formula  symmetry  case  functional  result  measured
PdAuCu3  C2/c, monoclinic  +1.5% shear strain between [010] and [100]  EAM (force field)  energy relative to the unstrained cell 0.408 meV/atom; shear stress 0.642 GPa  -
brookite titanium dioxide  Pbca, orthorhombic  +1.8% shear strain between [001] and [100]  RS-DDH  calculated band gap 3.69 eV  unstrained TiO2 (brookite, Pbca): band gap = 3.0 eV
L12 FePd3  -  at 5 GPa  LDA  volume 13.3 Å³ per atom  -
Pb4CdSnS6  P2/m, monoclinic  -  GGA-PBEsol  bulk modulus 62 GPa  -
Au5NiBi  P4/mmm, tetragonal  -  HISS  lowest optical phonon at the zone centre (negative if imaginary) 47.35 cm⁻¹  -
HfZr3Ti3In  P3m1, trigonal  -  r²SCAN  lattice constant a 6.201 Å; lattice constant c 9.941 Å; density 7.129 g/cm³; mean distance to the nearest neighbour 2.990 Å  -
La4GeTeSe2  I4/mmm, tetragonal  -  SevenNet-0 (machine-learned potential)  volume 30.5 Å³ per atom  -
ordered LaNiSn0.5Si0.5C  P4mm, tetragonal  -  WC  density of states within about 0.2 eV of the Fermi level 0.488 states/eV per atom  -
Ca2NbO4  I4/mmm, tetragonal  -  SevenNet-0 (machine-learned potential)  formation energy -2.74 eV per atom  -
LaFeAl4  Pmma, orthorhombic  -  r²SCAN  volume 18.2 Å³ per atom  -
Al4GaN4As  I-4m2, tetragonal  -1.5% uniaxial strain along [001]  GGA-PBEsol  calculated band gap 0.00 eV  -
ScNi2Al5  Immm, orthorhombic  -  GGA-PBEsol  formation energy -0.49 eV per atom  -
Pd4CuAgSn2  P4/nmm  -  TASK  refractive index at 589 nm 1.040; refractive index at 193 nm 1.720; extinction coefficient at 193 nm 1.602  -
Pd2AgSn  P4/mmm, tetragonal  -  TM  formation energy -0.43 eV per atom  -
Mg4MnCd3S4Te4  Cm, monoclinic  +1.5% uniaxial strain along [010]  HSE06  net magnetic moment 0.31 μB per atom  -
Ca3FeRuO8  R3m  -  LDA  net magnetic moment 0.41 μB per atom  -
In2AlGaSe4  P1  -0.8% biaxial strain in the (010) plane  GGA-PBEsol  volume 25.5 Å³ per atom  -
TaB2  R-3m  -  PET-OMat-S (machine-learned potential)  elastic constant C44 226.1 GPa; Poisson's ratio (Hill average) 0.202; longitudinal speed of sound in a polycrystal 6.810 km/s; transverse speed of sound in a polycrystal 4.164 km/s; elastic Debye temperature 638.7 K  TaB2 (P6/mmm): Debye temperature = 452 K (calorimetric, low temperature, acoustic modes only convention, low-temperature heat capacity)
C2H6Zn  P21/c, monoclinic  -  r2SCAN+rVV10  formation energy -0.07 eV per atom  -
NbAlF3  Pm-3m, cubic  -  GGA-PBEsol  volume 14.9 Å³ per atom  -
α-cristobalite SiO2  P41212  -  SevenNet-0 (machine-learned potential)  volume 15.4 Å³ per atom  volume = 14.27 Å³/atom (296 K, diffraction)
manganese(III) fluoride  Pm-3m, cubic  spins alternating (110) planes  OFR2  net magnetic moment 0.00 μB per atom  -
Zr3O  P6322, hexagonal  +0.5% biaxial strain in the (0001) plane  optB86b-vdW  calculated band gap 0.00 eV  -
FePtPd3Ni3  Pmm2, orthorhombic  -  r²SCAN  lattice constant a 3.717 Å; lattice constant b 3.803 Å; lattice constant c 7.451 Å; density 11.77 g/cm³; mean distance to the nearest neighbour 2.584 Å  -